Calculations on LaCrAs2 (lanthanum chromium arsenide) (space group R-3m, No. 166) with r2SCAN yield a density of states within about 0.2 eV of the Fermi level of 0.095 states/eV per atom, a spin polarisation near the Fermi level of -15.83 % and a largest spin moment on one atom of 3.232 μB.
Calculations on the neutral C vacancy (V_{C}) in Ti4GeC2P (space group P-6m2, No. 187) (32-atom supercell, referenced to the pure elements) with r²SCAN+D3(BJ) yield a defect formation energy of 3.17 eV.
Calculations on a neutral Te vacancy in ScAgTe2 (space group P-421m) (32-atom cell, from the pure elements) with PBEsol yield a defect formation energy of 2.50 eV.
With HSE06, we obtain for Ag3Hg2In3Te8 (silver mercury indium telluride) (space group P-4, No. 81) an energy of formation of -0.38 eV/atom.
With LDA, we obtain for InFeIr2O7 (indium iron iridium oxide) (space group Imma, No. 74) (remark: not the ground state) a net moment of 0.31 μB/atom.
Calculations on an Au-for-Li substitution (Au_{Li}) (site 2 of 2) in hexagonal LiO (space group P6_3/mmc, No. 194) (dopant: Au, 25%) with PBEsol+D3(BJ) (remark: doubtful) yield a calculated widest gap near the Fermi level of 0.684 eV. Experiment gives undoped LiO (P63/mmc) an optical gap of 3.0 eV (powder, 295 K, UV/Vis diffuse reflectance).
Calculations on a neutral Zr-on-Hf antisite defect (Zr_{Hf}) (site 1 of 3) in ZrHfCN (space group P3m1, No. 156) (36-atom supercell, referenced to the pure elements) with HSE06 (remark: doubtful: it includes the strain energy of another functional's geometry) yield a defect formation energy of -0.03 eV.
With LDA, we obtain for a Co-for-Cr substitution (Co_{Cr}) in a sheet of CrPS3Te (substitution level 1/6) a net spin moment of the cell of 15 μB and a largest spin moment on one atom of 2.906 μB.